Computed values

monoclinic Al4SbPAs2 in No. 6
functional: PET-OMat-S (machine-learned potential)
formation energy: -0.40 eV/atom

monoclinic ZrSnS4 in No. 10, nanosheet, 1 layer
functional: DFT (LDA)
electron affinity: 6.56 eV

trigonal stannic oxide in No. 152
functional: MACE-MPA-0 (machine-learned potential)
volume: 19.4 Å³/atom
measured: SnO2 (P42/mnm): volume 11.91 Å³/atom (diffraction)

orthorhombic GeSi2 in No. 44
functional: SCAN
remark: doubtful: the k-points may have missed a band edge, or a crossing of bands
calculated widest gap near the Fermi level: 0.851 eV
calculated gap between filled and empty levels: 0.851 eV

trigonal Ta2NbC3 in No. 164
functional: SevenNet-0 (machine-learned potential)
lowest optical phonon at the zone centre (negative if imaginary): 78.33 cm⁻¹

Sb2Se2Te, neutral Sb vacancy (next to 6 Se) in a sheet, under -1.5% of biaxial strain in its plane, 35-atom cell, from the pure elements
functional: WC
remark: doubtful: it includes the strain energy of another functional's geometry
formation energy: 2.18 eV

CaH2O2 in P-3m1, sheet, 1 layer
functional: PBEsol+D3(BJ)
cleavage energy: 0.66 J/m2

triclinic In2Al4NP5 in No. 1, neutral aluminum monovacancy (V_Al) (site 3 of 4), 24-atom cell, from the pure elements
functional: DFT (LDA)
remark: doubtful
formation energy: 2.88 eV